Calculated properties

According to PBEsol, zinc-blende aluminum phosphide has a mean atomic volume of 20.4 Å3/atom.
According to r2SCAN+D3(BJ), HfSSe [C2/m] has a CBM effective mass of 0.60 mₑ.
According to PBE, neutral N_i in cuprostibite (dicopper antimonide) (supercell of 24 atoms) has an electronic density of states near the Fermi level (within about 0.4 eV) of 0.329 states/eV per atom.
According to r2SCAN+D3(BJ), neutral H_i in ScSb3Se4Te2 [Cm] (supercell size: 30 atoms, reference: pure elements) has a ΔEf of 1.14 eV.
At the SevenNet-0+D3(BJ) (machine-learned potential) level, Sb4Se3SI4 [Pm] shows a mean atomic volume of 32.3 Å3/atom.
At the PBEsol level, β-Sn [I41/amd] shows a mean atomic volume of 26.8 Å3/atom. When it is measured, the volume is 27.05 Å³/atom (diffraction).
According to PBE, ordered Cd0.5Zn0.5Te [I-42d] has a mean atomic volume of 33.6 Å3/atom.
At the LDA level, an ultrathin sheet of CdI2-type magnesium chloride (2L) shows an E_vac − E_CBM of 2.76 eV.
According to PBEsol, a (11-20)-oriented surface of greenockite (cadmium sulfide) (slab thickness = 4.1 Å) has a calculated minimum direct band gap of 2.369 eV. Experimentally, bulk CdS (hexagonal (wurtzite), P63mc) has a band gap of 2.44 eV (powder, UV-Vis diffuse reflectance).
According to r2SCAN, neutral V_W in SrWO4 (strontium tungstate) [C2/c] (supercell size: 24 atoms, reference: pure elements) (remark: doubtful) has a ΔEf of 17.65 eV.
At the LDA level, CaBi2 [Cmcm] shows a calculated Eg of 0.00 eV. Measurements on it find a band gap of 0 eV (a metal, no gap).
According to PBEsol, a (11-20)-oriented surface of Zn2PI [R3m] (slab thickness = 8.1 Å) has an E_vac − E_VBM of 5.46 eV.